Within rVV10, rock-salt YbTe (remark: without LO-TO splitting) is found to have a highest zone-center phonon frequency of 113 cm-1. In the lab, it shows a zone-centre TO phonon of 98 cm⁻¹ (IR).
CaF2 [Fm-3m, No. 225] (structure relaxed with r2SCAN+D4) was studied in r²SCAN, where its electronic permittivity equals 2.20. Experimentally, it has an electronic permittivity of 2.05 (fluorite, 300 K, FT-IR reflectivity and transmittance with Lorentz fit).